PET-OMat-S (machine-learned potential) run on ordered Cd0.75Zn0.25S [#65] finished: E_form = -0.50 eV atom⁻¹
DFT (LDA) run on HfSi2O6 [#21] finished: E_form = -3.16 eV atom⁻¹
PBE+D3(BJ) run on cadmium telluride (CdTe) [#156] finished: E_form = -0.04 eV atom⁻¹ [experimental value: CdTe (zincblende, F-43m): formation enthalpy = -22.1 kcal/mol]
DFT (LDA) run on B2 IrAl finished: E_form = -0.97 eV atom⁻¹ [experimental value: formation enthalpy = -185 kJ/mol, or -0.961 eV per atom (give or take 0.018, by direct synthesis calorimetry)]
DFT-PBEsol run on MnVAs2Br2 [Pm] finished: E_form = -0.31 eV atom⁻¹
SevenNet-l3i5+D3(BJ) (machine-learned potential) run on cubic calcium stannate finished: E_form = -2.18 eV atom⁻¹
DFT-PBE run on Ba2SbTaO6 [#123] (remark: doubtful: it includes the strain energy of another functional's geometry) finished: E_form = -2.43 eV atom⁻¹
DFT-PBE run on Hf3CN [#148] finished: E_form = -1.14 eV atom⁻¹
PBE+D3(BJ) run on ordered AgGaSe1.5Te0.5 [#156] finished: E_form = -0.05 eV atom⁻¹
DFT-r2SCAN run on TiSi3O8 [Immm] finished: E_form = -2.95 eV atom⁻¹
SCAN run on ordered Ta0.5Nb0.5Co3 [#187] finished: E_form = -0.09 eV atom⁻¹
MACE-MPA-0 (machine-learned potential) run on YScAl2O6 [#121] finished: E_form = -3.32 eV atom⁻¹